* Sr2SnO4 (space group Pbam): HISS calculated largest spacing between adjacent energy levels near the Fermi level 4.981 eV, calculated energy gap between occupied and unoccupied states 4.981 eV [lab value: Sr2SnO4 (Cmce): optical gap 4.6 eV (roughly, at an unstated temperature, by optical absorption)]
* Al4PAsSb2 (space group Pmm2): DFT-HSE06 calculated largest spacing between adjacent energy levels near the Fermi level 1.261 eV, calculated energy gap between occupied and unoccupied states 1.261 eV